## B2 YZn (space group Pm-3m)
DFT-PBEsol results
aggregate compressional wave velocity VP: 4.401 km s⁻¹
transverse sound velocity vt of the polycrystalline aggregate: 2.446 km s⁻¹
ΘD (elastic): 290.4 K
expt.: Debye temperature 307 K (from the elastic constants, on a single crystal)

## TaSiN2 (space group P3m1, no. 156)
DFT-PBEsol results
mean atomic volume: 10.9 Å^3/atom

## D022 TiAl3, +0.8% uniaxial strain along [001]
EAM (force field) results
remark: doubtful: it relaxed to a cell whose proportions differ from the given one's by over 8%
mean atomic volume: 16.7 Å^3/atom

## ScRh3B (space group Pm-3m, no. 221)
DFT-PBEsol results
cell length a: 4.071 Å
mass density: 8.973 g/cm^3
⟨dNN⟩: 2.204 Å
expt.: a = 4.08 Å (powder)